Cd2As3I (C2/c): calculated and measured properties

### Volume
| source | value | notes |
|---|---|---|
| expt. | 26.35 Å³/atom | diffraction |
| MACE-MPA-0 (machine-learned potential) | 28.23 Å³/atom | calculated |
| r2SCAN+rVV10 | 26.61 Å³/atom | calculated |
| r²SCAN | 27.21 Å³/atom | calculated |
| PBEsol | 26.19 Å³/atom | calculated |
| PET-MAD-S 1.6 (machine-learned potential) | 27.16 Å³/atom | calculated |
| r2SCAN+D4 | 26.76 Å³/atom | calculated |
| PET-OMat-S (machine-learned potential) | 28.21 Å³/atom | calculated |
| PET-OMAD-S+D3(BJ) (machine-learned potential) | 24.82 Å³/atom | calculated |
| HSE06 | 27.33 Å³/atom | calculated |
| PBE | 28.04 Å³/atom | calculated |